First-principles data

Formula	Symmetry	System	measured	Theory	Remark	Result
MnHfSb2	#164	-	-	PBEsol+DMFT	-	largest local d moment surviving at long times in the paramagnet 3.651 Bohr magnetons; largest instantaneous d-shell moment m_inst 3.777 Bohr magnetons
Ti4AlN4	I4/m	-	-	LDA	-	density of states within about 0.2 eV of the Fermi energy 0.441 states/eV per atom
LuSc5SiSe3S2	Cm	-	-	PET-OMat-S (machine-learned potential)	without LO-TO splitting	highest Γ-point phonon frequency 378 1/cm
Cu4PdSn	#5	-	-	MACE-MPA-0 (machine-learned potential)	-	compression modulus 123 GPa
Hf2Ni2AlAs	#122	-	-	PBEsol	doubtful	conduction-band effective mass 0.47 m0
γ-Si3N4	#227	uniaxial strain ∥ [110]: -1.6%	-	HSE06	doubtful	hole effective mass (harmonic mean over directions) 0.707 m0
kyanite (Al2SiO5)	P-1	-1% biaxial strain in the (001) plane	unstrained Al2SiO5 (P-1): volume = 9.19 Å³/atom (diffraction)	rigid-ion Morse (force field)	-	cell volume per atom 9.0 Å³/atom
LiCd2GaS4	I-4	+4.5% biaxial strain in the (001) plane, other dimensions held	-	PBEsol	-	theoretical direct band gap 1.533 eV
Pd3Hf	#221	-	Pd3Hf (P63/mmc): volume = 15.57 Å³/atom (diffraction)	PET-OMAD-S (machine-learned potential)	-	cell volume per atom 15.5 Å³/atom
tetragonal CsO2	-	(001)-plane biaxial strain: -1.2%	unstrained CsO2 (C11, CaC2 type, I4/mmm): a = 6.25 Å (face-centred tetragonal cell); unstrained CsO2 (I4/mmm): density = 3.77 g/cm³ (292 K, pycnometry in toluene)	r²SCAN	-	a-axis length 4.316 Å; cell length c 7.264 Å; density ρ 4.046 g/cm^3; mean distance to the closest neighbouring atom 1.882 Å; d_min(O–first shell) 1.342 Å; maximum distance from O to its first-shell neighbors 1.342 Å
CoCu2Ti4	#166	-	-	SevenNet-0 (machine-learned potential)	-	cell volume per atom 15.0 Å³/atom
SrPb2Te3	P-3m1	-	-	PBEsol	doubtful	relative permittivity εr (electronic contribution, averaged over directions) 13.84; polarization-averaged long-wavelength refractive index 3.720
Pb3SSe2	#12	Immm site ordering	-	WC	doubtful: it includes the strain energy of another functional's geometry	relative energy vs. C2/c ordering 0.104 meV atom⁻¹
Ta5Al	#12	P = 3 GPa	-	HSE06	-	cell volume per atom 17.5 Å³/atom
CrMoN2	P-3m1	-	-	PET-OMat-S (machine-learned potential)	-	C44 246.4 GPa; ν_VRH 0.221; isotropic aggregate VP 8.084 km/s; S-wave velocity of the polycrystalline material 4.836 km/s; elastic Debye temperature θD 758.9 K
PdAu2	#12	under uniaxial strain of -3.6% in the [010] direction, other dimensions fixed	-	EAM (force field)	-	energy relative to the unstrained structure 14.29 meV atom⁻¹; uniaxial stress σ (positive in tension) -8.139 GPa